Computed values

Ruddlesden-Popper PbBa₂O₄ (I4/mmm)
functional: GLLB-SC
calculated band gap: 2.5 eV
observed: band gap 1.7 eV (tetragonal, powder)

PtTiS₂Se₂ (C2/m)
functional: DFT-LDA
calculated band gap: 0.0 eV

Pb₂SSe (R3̄m), uniaxial strain ∥ [11̄00]: -1.5%, transverse dimensions constant
functional: DFT-LDA
calculated band gap: 0.0 eV
observed: unstrained PbS0.5Se0.5 (alloy, Fm-3m): band gap 0.33 eV (300 K)

BiSbTe₃, isolated sheet, biaxial strain ε_∥ = +2.4%
functional: PBE0@PBE
calculated band gap: 1.5 eV

Pd₂BaP₂ (P4/mmm)
functional: DFT-LDA
calculated band gap: 0.0 eV

GaIn₂AsSb₂ (Imm2), +3.6% equibiaxial strain in (010), other strain components zero
functional: DFT (r2SCAN)
calculated band gap: 0.0 eV

KBiTe2 (R-3m), +0.8% biaxial strain in the (0001) plane
functional: HSE06@PBE
calculated band gap: 1.5 eV

PbCdO₂ (P4mm), pressurized to 3 GPa
functional: DFT (PBE)
calculated band gap: 1.5 eV

Li₃OCl (Pm3̄m), +2.25% equibiaxial strain in (111), other strain components zero
functional: DFT (PBEsol)
calculated band gap: 4.6 eV

Bi₂LiNaO₆ (R3)
functional: DFT (r2SCAN)
calculated band gap: 1.5 eV

ZnSiN2 (R3m), +3% biaxial strain in the (10-10) plane
functional: r²SCAN+rVV10
calculated band gap: 0.9 eV

In₇P₆As (R3m)
functional: DFT-LDA
calculated band gap: 0.3 eV

Pt₂SrBaO₆ (P6̄m2)
functional: HSE06@PBE
calculated band gap: 3.3 eV

SbNbAs₂Cl₂ (P6̄m2)
functional: DFT-LDA
calculated band gap: 0.0 eV

Mn₃CdS₄ (P3̄m1), pressurized to 1.5 GPa
functional: DFT (PBE)
calculated band gap: 0.0 eV

SiGe3O8 (C2)
functional: DFT (PBEsol)
calculated band gap: 3.7 eV

bronze-phase TiO₂
functional: HSE03
calculated band gap: 4.1 eV
observed: band gap 3.0 eV (TiO2 (B), n-type)

h-BN (P63/mmc), +0.75% biaxial strain in the (0001) plane
functional: HSE06@PBE
calculated band gap: 4.7 eV
observed: unstrained BN (hexagonal, P63/mmc): band gap 6.4 eV (approximate)

In₃GaO₆ (R3̄)
functional: DFT (PBE)
calculated band gap: 1.2 eV

GaInPAs (Cm), with the lattice vectors of InGaPSb
functional: DFT (PBEsol)
calculated band gap: 0.0 eV

cubic antiperovskite Na₃OBr
functional: GW (G0W0 from PBE)
calculated band gap: 3.3 eV

Zn₃HgSe₄ (Cm), with the lattice vectors of HgZn₃S₄
functional: HSE06@PBE
remark: doubtful: the cells may differ in a second way, such as a distortion that only some of them made, so their differences needn't come from the stated change
calculated band gap: 2.0 eV

Co6IrNi (P-6m2)
functional: DFT (PBEsol)
calculated band gap: 0.0 eV

MgPbO2, sheet, +4% biaxial strain in its plane
functional: HSE06@PBE
calculated band gap: 2.7 eV

TiHfO₄ (Pc)
functional: hybrid DFT (HSE06)
calculated band gap: 4.6 eV
observed: TiHfO4 (orthorhombic, Pbcn): optical gap 3.42 eV (film, as deposited, indirect allowed transition, XPS Hf:Ti 0.48:0.52, optical absorption)

ZrSnS₂ (R3̄m)
functional: DFT (r2SCAN)
calculated band gap: 0.0 eV

rutile SnO₂
functional: GW (G0W0 from PBE)
calculated band gap: 1.7 eV
observed: band gap 3.5 eV (rutile)

Zn₃Mg₂O₅ (Imm2)
functional: HSE06@PBE
calculated band gap: 3.2 eV
observed: Zn0.6Mg0.4O (alloy, wurtzite, P63mc): optical gap 4.35 eV (film, 298 K, direct-gap plot, excitonic edge, barrier layer, optical transmittance)

WMoS4 (P-6m2), -2.4% biaxial strain in the (0001) plane
functional: HSE06@PBE
calculated band gap: 1.3 eV
observed: unstrained WMoS4 (alloy, P63/mmc): band gap 1.4 eV (photoluminescence at ambient conditions)

Sn3S2Se (P-3m1), +1% uniaxial strain along [11-20], other dimensions held
functional: WC
calculated band gap: 0.0 eV

ZrSc₂BaO₆ (P2₁/c)
functional: hybrid DFT (HSE06)
calculated band gap: 4.7 eV

Hf₄C₃N (R3̄m)
functional: DFT (PBE)
calculated band gap: 0.0 eV